DFT results

At the PET-OMAD-S+D3(BJ) (machine-learned potential) level, β-HfNCl (+1.6% biaxial strain in the (0001) plane) shows a volume of 16.4 Å³ per atom.
At the PBE level, NaLiI6O16 (space group P-4) (+0.8% biaxial strain in the (100) plane) (remark: doubtful: the cell may not be fully relaxed) shows a volume of 16.6 Å³ per atom.
At the PBE level, In4Te3S (space group Cmmm) (+1.6% biaxial strain in the (001) plane, other dimensions held) (remark: doubtful: the gap is so narrow that the bands may be inverted) shows a hole mass (harmonic mean over directions) of 0.389 m_e.
At the PET-OMAD-S (machine-learned potential) level, MgCd4Se2Te3 (space group I-4m2) (+1.5% uniaxial strain along [110]) shows an energy relative to the unstrained cell of 0.577 meV/atom and a uniaxial stress, positive in tension of 0.395 GPa.
According to PET-MAD-S 1.6 (machine-learned potential), Ga2InHg3C3 (space group P-62m) (remark: without LO-TO splitting) has a highest zone-center phonon frequency of 761 cm⁻¹.
At the PBE level, AlBi3O6 (space group R3) shows a calculated band gap of 2.34 eV.
According to PBE, a nanosheet of CdPbBr4 (+1% biaxial strain in its plane) has a calculated smallest direct gap of 3.484 eV.
At the PBE level, GaB3As2Sb2 (space group P3m1) (+1.6% uniaxial strain along [0001]) shows a density of states within about 0.2 eV of the Fermi level of 0.047 states/eV per atom.
At the CHGNet 0.3.0 (machine-learned potential) level, rh-In2O3 shows a volume of 13.3 Å³ per atom. When In2O3 (R-3c) is measured, the volume is 12.61 Å³/atom (diffraction).
At the rev-vdW-DF2 level, LiAc4HgGe2 (space group R-3m) shows a density of states within about 0.2 eV of the Fermi level of 0.985 states/eV per atom.
According to PBEsol, Al2GaCu2 (space group P3m1) (at 6 GPa) has a density of states within about 0.2 eV of the Fermi level of 0.269 states/eV per atom.
At the PBE level, Zn2Cd2S3Se (space group P3m1) shows an elastic Debye temperature of 250.7 K.